We ran PBE on VF2 [P42/mnm] and found that its lattice constant a is 4.829 Å, its lattice constant c is 3.286 Å, its density is 3.854 g/cm³, its mean distance to the nearest neighbour is 2.093 Å, its shortest distance from F to its first shell of neighbours is 2.093 Å and its longest distance from F to its first shell of neighbours is 2.109 Å. Measurements on it find a = 4.8, c = 3.24 Å (rutile, X-ray diffraction) and a density of 3.96 g/cm³ (293 K).

When B2 VMn is calculated with PBE, the volume is 12 Å³/atom. In the lab, it shows a volume of 12.19 Å³/atom (diffraction).